1. Sc₃Y₂Al₃N₈ (space group Cm, monoclinic), -2.4% biaxial strain in the (010) plane: r²SCAN average volume per atom 11.1 Å³ per atom
2. ZrWS₄ (space group P-6m2, hexagonal), +1% biaxial strain in the (0001) plane: PBE+D3(BJ) average volume per atom 19.6 Å³ per atom
3. PdCoNi (space group P-6m2, hexagonal): MACE-MPA-0 (machine-learned potential) wavenumber of the lowest-lying optical phonon at the Brillouin zone centre (negative if imaginary) 69.73 1/cm
4. Li₃Bi (space group P6₃/mmc, hexagonal), -1.6% uniaxial strain along [0001]: PBE calculated band gap 0.43 eV [observed: unstrained Li3Bi (Fm-3m): band gap 0.7 eV (thermal gap)]
5. Mg₃CdS₃Se (space group Amm2, orthorhombic): PBE Debye temperature Θ_D from the average sound velocity 281.4 K
6. TiN, -2% biaxial strain in the (001) plane: GFN1-xTB (tight binding) average volume per atom 9.0 Å³ per atom [observed: unstrained TiN (Fm-3m): volume 9.51 Å³/atom (diffraction)]
7. InSe, sheet: PBEsol wavenumber of the lowest-lying optical phonon at the Brillouin zone centre (negative if imaginary) 36.41 1/cm
8. TlGaSeTe (space group P4/mbm, tetragonal): PBEsol electron band mass 0.40 m₀
9. Zn₂STe (space group P-4m2, tetragonal), -2% biaxial strain in the (001) plane: Stillinger-Weber (force field) ΔE vs. the undeformed cell 8.319 meV per atom, average in-plane stress (tensile positive) -2.842 GPa
10. Fe₅CuSe₆ (space group R-3, rhombohedral): MACE-MPA-0 (machine-learned potential) formation energy -0.09 eV per atom
11. GaAl₂B₂As₅ (space group Imm2, orthorhombic): LDA hole effective mass m_h* harmonically averaged over directions 0.236 m₀
12. InAlPAs (space group Pmm2, orthorhombic), +2.4% biaxial strain in the (001) plane: PBE average volume per atom 25.4 Å³ per atom
13. ZrSiO₄ (space group I4₁/amd, tetragonal), +1.5% biaxial strain in the (001) plane: PET-OMat-S (machine-learned potential) ΔE vs. the undeformed cell 5.023 meV per atom, average in-plane stress (tensile positive) 4.621 GPa
14. Sn₃GeO₈ (space group C2/m, monoclinic), -4.5% uniaxial strain along [100]: MACE-MPA-0 (machine-learned potential) average volume per atom 11.6 Å³ per atom
15. Cs₄BiTaF₁₂ (space group P-3m1, trigonal): SevenNet-0+D3(BJ) (machine-learned potential) (remark: without LO-TO splitting) highest Γ-point phonon frequency 653 1/cm
16. NbMo (space group Pm-3m): PET-OMat-S (machine-learned potential) Hill-averaged shear modulus G_H 55.77 GPa, VRH-averaged elastic modulus E 153.8 GPa, C11 335.4 GPa, C12 148.9 GPa, C44 39.01 GPa, Poisson's ratio from the Hill-averaged bulk and shear moduli 0.379